Calculated properties

According to PET-OMAD-S (machine-learned potential), CdSiPSb [R3m] has an elastic constant C11 of 28.97 GPa, an elastic constant C12 of 74.88 GPa, an elastic constant C13 of 47.08 GPa, an elastic constant C33 of 104.2 GPa and an elastic constant C44 of 16.53 GPa.
According to MACE-MPA-0 (machine-learned potential), lanthanum lutetium oxide [P-3m1] has an elastic constant C11 of 172.4 GPa, an elastic constant C12 of 139.1 GPa, an elastic constant C13 of 90.44 GPa, an elastic constant C33 of 150.2 GPa and an elastic constant C44 of 69.87 GPa.
At the CHGNet 0.3.0 (machine-learned potential) level, spinel magnesium thiochromite (P = 5 GPa) shows an elastic constant C11 of 81.78 GPa, an elastic constant C12 of 95.99 GPa and an elastic constant C44 of 15.34 GPa.
At the PET-OMat-S (machine-learned potential) level, Pb5C3Ge2 [R3m] shows an elastic constant C11 of 71.88 GPa, an elastic constant C12 of 23.81 GPa, an elastic constant C13 of 15.15 GPa, an elastic constant C33 of 53.00 GPa and an elastic constant C44 of -7.94 GPa.
According to SevenNet-0+D3(BJ) (machine-learned potential), ordered K0.5Li0.5NbO3 [R3] has an elastic constant C11 of 135.4 GPa, an elastic constant C12 of 40.91 GPa, an elastic constant C13 of 44.17 GPa, an elastic constant C33 of 183.8 GPa and an elastic constant C44 of -0.31 GPa.
According to MACE-MPA-0 (machine-learned potential), copper dialuminide [I4/mmm] (fixed RuAl2 cell) has an elastic constant C11 of 89.89 GPa, an elastic constant C12 of 127.0 GPa, an elastic constant C13 of 132.2 GPa, an elastic constant C33 of 117.8 GPa and an elastic constant C44 of 48.56 GPa.
At the r2SCAN meta-GGA level, CuZnH3 [Pm-3m] (remark: doubtful: the cell is unstable against strain in DFT) shows an elastic constant C11 of 52.05 GPa, an elastic constant C12 of 89.30 GPa and an elastic constant C44 of -37.63 GPa.
At the rev-vdW-DF2 level, LiBiO2 [P4mm] (remark: doubtful: the cell is unstable against strain in DFT) shows an elastic constant C11 of 107.6 GPa, an elastic constant C12 of 123.8 GPa, an elastic constant C13 of 12.46 GPa, an elastic constant C33 of 43.79 GPa and an elastic constant C44 of 6.63 GPa.
According to revPBE, Ti [Im-3m] (remark: doubtful: the cell is unstable against strain in DFT) has an elastic constant C11 of 94.19 GPa, an elastic constant C12 of 111.8 GPa and an elastic constant C44 of 41.92 GPa.
At the PET-MAD-S 1.6 (machine-learned potential) level, cadmium [Fm-3m] shows an elastic constant C11 of 78.55 GPa, an elastic constant C12 of 38.68 GPa and an elastic constant C44 of -2.51 GPa.
According to PET-OMat-S (machine-learned potential), Ag2InGe [Fm-3m] has an elastic constant C11 of 49.53 GPa, an elastic constant C12 of 68.81 GPa and an elastic constant C44 of 7.08 GPa.
At the MACE-MPA-0 (machine-learned potential) level, Ti4IrNi3 [P4/mmm] shows an elastic constant C11 of 147.7 GPa, an elastic constant C12 of 151.3 GPa, an elastic constant C13 of 153.8 GPa, an elastic constant C33 of 165.2 GPa and an elastic constant C44 of 56.57 GPa.
At the r2SCAN meta-GGA level, rhombohedral LAO shows an elastic constant C11 of 243.6 GPa, an elastic constant C12 of 244.7 GPa, an elastic constant C13 of 91.68 GPa, an elastic constant C33 of 429.0 GPa and an elastic constant C44 of 87.17 GPa. In experiments on it, the C11 is 337 GPa (Brillouin scattering and ultrasound), the C12 is 151 GPa (Brillouin scattering and ultrasound), the C13 is 93 GPa (Brillouin scattering and ultrasound), the C33 is 411 GPa (Brillouin scattering and ultrasound) and the C44 is 121 GPa (Brillouin scattering and ultrasound).
According to DFT-LDA, AlBNSb [P-6m2] (on the lattice of AlBNAs) (remark: doubtful) has an elastic constant C11 of 527.3 GPa, an elastic constant C12 of 321.8 GPa, an elastic constant C13 of 24.96 GPa, an elastic constant C33 of 33.84 GPa and an elastic constant C44 of -5.41 GPa.
At the r2SCAN meta-GGA level, cubic Laves phase ScCo2 (remark: doubtful) shows an elastic constant C11 of 112.6 GPa, an elastic constant C12 of 149.2 GPa and an elastic constant C44 of 31.82 GPa.
At the DFT (PBE) level, fcc Fe [Fm-3m] (remark: not the ground state) shows an elastic constant C11 of 337.7 GPa, an elastic constant C12 of 148.7 GPa and an elastic constant C44 of 184.2 GPa. In experiments on it, the C11 is 154 GPa (fcc, 1428 K), the C12 is 122 GPa (γ (fcc), single crystal, 1428 K, adiabatic, approximate) and the C44 is 77 GPa (fcc, 1428 K).